Simulation summary

Tm3Cu4Si4 [Immm], (121) surface; DFT (r2SCAN) (remark: on (121), with the saddle 0.17 eV below the gas); barrier to splitting gaseous NH3 in r2SCAN: 0.00 eV
GaP doped with beryllium to a concentration of 1×10¹⁵ cm⁻³ at a strain of +0.45%; effective-mass theory with HSE06 parameters and dopant level (remark: the next with an even envelope); splitting to the next level: 26.0 meV
Pb2I3Br [P3m1]; r2SCAN+rVV10; volume: 40.5 Å³/atom
In in Ge(001) at −3% strain under Bi at Δμ = −0.25 eV; VASP (PBE); surface energy: 0.561 J/m²; mean surface stress: -0.410 N/m; distance to a phase boundary: 0.25 eV; segregation energy: -0.436 eV
CsPd3Bi2 [P6/mmm], (11-21) surface; r2SCAN+rVV10; surface energy: 0.45 J/m2
face-centered cubic Sr(1 1 0) surface, same orientation, cut at a different position; DFT (r2SCAN); work function: 2.63 eV; vs measured: Sr (Fm-3m): work function = 2.59 eV (experimental value quoted from Michaelson's 1977 compilation)
Me3SiOMe (T = 350 °C); PySCF (B3LYP, small basis); saddle energy on oxide: 1.15 eV; reaction energy on oxide: -0.22 eV; log10 of the selectivity for oxide: 3.25; log10 of the slower surface's coated share: -2.77
as-grown diamond (C) with 10^18.25 cm⁻³ B doping (growth temperature 1410 °C); VASP (PBEsol with hybrid band edges) (remark: in holes, at the solubility limit); log10 of the doping limit per cm³: 16.84
PdCs2Br4 [P4_2/mnm]; r2SCAN+rVV10; density: 4.10 g/cm³; energy above competing phases: 26 meV/atom; cohesive energy: 3.06 eV/atom
TiRb2I6 [Fm-3m]; r2SCAN+rVV10; formation energy: -1.26 eV/atom
NiCo2DyB2 [Cmmm]; DFT (r2SCAN); density: 9.24 g/cm³; energy above competing phases: 21 meV/atom; states at Fermi level: 0.21 per eV per atom
spinel Ni2CuS4; DFT-PBE; net magnetic moment: 0.00 μB/atom